| Formula | Symmetry | Case | Functional | Result | lab value |
|---|---|---|---|---|---|
| vacancy-ordered double perovskite Cs2TeBr6 | Fm-3m | on the r2SCAN+rVV10 structure | an optimally tuned hybrid with spin-orbit coupling | calculated smallest direct gap 3.55 eV | - |
| orthorhombic AsS₄Tl₃ | Pnma | on the r2SCAN structure | r²SCAN's gap plus its shift to 300 K, by PBEsol's harmonic phonons, and in part a learned potential's expansion of a structure that it relaxed and DFT didn't | calculated Eg 1.62 eV | band gap = 1.8 eV |
| gamma-CuI | F-43m | - | HSEsol | calculated smallest direct gap 2.58 eV | band gap = 2.95 eV |
| zinc-blende boron antimonide | - | - | DFT (r2SCAN) | formation energy 0.31 eV per atom | - |